Calculations on Al3CrO6 (R3) with r2SCAN+U yield a largest local moment of 2.42 μ_B, a spontaneous magnetization of 0.00 T and an energy advantage of parallel spin alignment over the best alternative arrangement of -2 meV per magnetic atom. Calculations on CoMnScSbO6 (R3) with r²SCAN yield a largest local moment of 4.05 μ_B, a spontaneous magnetization of 0.21 T and an energy advantage of parallel spin alignment over the best alternative arrangement of -41 meV per magnetic atom. With r²SCAN, we obtain for BaSc2Os (P4/nmm) a largest local moment of 0.07 μ_B, a spontaneous magnetization of 0.00 T, a modulus of the electron spin polarization P(EF) of 0.00 % and an energy advantage of parallel spin alignment over the best alternative arrangement of -23.6 meV per magnetic atom. Calculations on Ba7Ru8O32 (P1) with r2SCAN+U (remark: the magnetic order is undecided) yield a largest local moment of 0.80 μ_B, a spontaneous magnetization of 0.08 T, a modulus of the electron spin polarization P(EF) of 95 % and an energy advantage of parallel spin alignment over the best alternative arrangement of -1 meV per magnetic atom. Calculations on LiCa2Mg12Ni4AlO20 (C2/m) with r2SCAN+U+rVV10 yield a largest local moment of 1.65 μ_B, a spontaneous magnetization of 0.00 T and an energy advantage of parallel spin alignment over the best alternative arrangement of -106 meV per magnetic atom. Calculations on Li15MnO8 (Pm) with r²SCAN yield a largest local moment of 3.28 μ_B, a spontaneous magnetization of 0.00 T and an energy advantage of parallel spin alignment over the best alternative arrangement of -1 meV per magnetic atom. With HSE06, we obtain for manganese orthovanadate (Mn3V2O8) (P4332) a largest local moment of 4.16 μ_B, a spontaneous magnetization of 0.00 T and an energy advantage of parallel spin alignment over the best alternative arrangement of -22 meV per magnetic atom. When Mn3V2O8 (Cmce) is measured, the ordered moment is 3.9 μB (for Mn, 3.04 K, neutron powder diffraction). Calculations on V13WS26 (P-3) with r²SCAN (remark: the magnetic order is undecided) yield a largest local moment of 1.43 μ_B, a spontaneous magnetization of 0.29 T, a modulus of the electron spin polarization P(EF) of 89 % and an energy advantage of parallel spin alignment over the best alternative arrangement of 3 meV per magnetic atom. Calculations on Mn4(OH)9F7·H2O (P1) with r2SCAN+rVV10 yield a largest local moment of 2.40 μ_B and a spontaneous magnetization of 0.00 T. Calculations on CoIr4 (P63/mmc) with r²SCAN yield a largest local moment of 2.05 μ_B, a spontaneous magnetization of 0.37 T, a modulus of the electron spin polarization P(EF) of 14 % and an energy advantage of parallel spin alignment over the best alternative arrangement of 5 meV per magnetic atom. Calculations on LiCo3O6 (C2/m) with r²SCAN yield a largest local moment of 0.75 μ_B, a spontaneous magnetization of 0.00 T and an energy advantage of parallel spin alignment over the best alternative arrangement of -6 meV per magnetic atom. Calculations on LuV2O6 (P-1) with HSE06 yield a largest local moment of 0.72 μ_B, a spontaneous magnetization of 0.00 T and an energy advantage of parallel spin alignment over the best alternative arrangement of -5.3 meV per magnetic atom. Calculations on K22Ga6Te7 (Fm-3m) with r²SCAN (remark: the magnetic order is undecided) yield a largest local moment of 0.10 μ_B, a spontaneous magnetization of 0.02 T and a modulus of the electron spin polarization P(EF) of 97 %. With r²SCAN, we obtain for ZrFeSi (Pnma) a largest local moment of 2.35 μ_B, a spontaneous magnetization of 0.51 T and a modulus of the electron spin polarization P(EF) of 44 %. With r2SCAN+U, we obtain for C2/c clinoferrosilite (ferrous metasilicate) a largest local moment of 3.51 μ_B, a spontaneous magnetization of 0.00 T and an energy advantage of parallel spin alignment over the best alternative arrangement of -1 meV per magnetic atom. Calculations on Li3Mn4O8 (P43212) with r2SCAN+U yield a largest local moment of 3.30 μ_B and a spontaneous magnetization of 0.00 T. With r²SCAN, we obtain for Ga6AlTcSi8O28 (P1) (remark: the magnetic order is undecided) a largest local moment of 2.17 μ_B, a spontaneous magnetization of 0.10 T and an energy advantage of parallel spin alignment over the best alternative arrangement of 0.0 meV per magnetic atom. With r2SCAN+U, we obtain for MnTi3O8 (P2/m) a largest local moment of 2.55 μ_B, a spontaneous magnetization of 0.00 T and an energy advantage of parallel spin alignment over the best alternative arrangement of -3 meV per magnetic atom. Calculations on Ti4Mn2CoSn (R-3m) with r²SCAN yield a largest local moment of 2.83 μ_B, a spontaneous magnetization of 0.24 T, a modulus of the electron spin polarization P(EF) of 50 % and an energy advantage of parallel spin alignment over the best alternative arrangement of 60 meV per magnetic atom. Calculations on Ti2MnFe3Ge2 (P-4m2) with r²SCAN (remark: the magnetic order is undecided) yield a largest local moment of 0.98 μ_B, a spontaneous magnetization of 0.12 T, a modulus of the electron spin polarization P(EF) of 92 % and an energy advantage of parallel spin alignment over the best alternative arrangement of 4 meV per magnetic atom. Calculations on TaCoB (Pnma) with r²SCAN (remark: the magnetic order is undecided) yield a largest local moment of 0.37 μ_B, a spontaneous magnetization of 0.15 T, a modulus of the electron spin polarization P(EF) of 5 % and an energy advantage of parallel spin alignment over the best alternative arrangement of 1 meV per magnetic atom. Calculations on Co2Al2Te5 (P63/mmc) with r2SCAN+rVV10 (remark: the magnetic order is undecided) yield a largest local moment of 1.38 μ_B, a spontaneous magnetization of 0.12 T, a modulus of the electron spin polarization P(EF) of 69 % and an energy advantage of parallel spin alignment over the best alternative arrangement of 1 meV per magnetic atom. Calculations on B2 ZrCo (Pm-3m) with r²SCAN yield a largest local moment of 1.50 μ_B, a spontaneous magnetization of 0.35 T, a modulus of the electron spin polarization P(EF) of 56 % and an energy advantage of parallel spin alignment over the best alternative arrangement of 16.9 meV per magnetic atom. With r2SCAN+U, we obtain for Cu3Cr2IrO6 (C2/m) (remark: the magnetic order is undecided) a largest local moment of 2.47 μ_B, a spontaneous magnetization of 0.52 T and an energy advantage of parallel spin alignment over the best alternative arrangement of 0.0 meV per magnetic atom.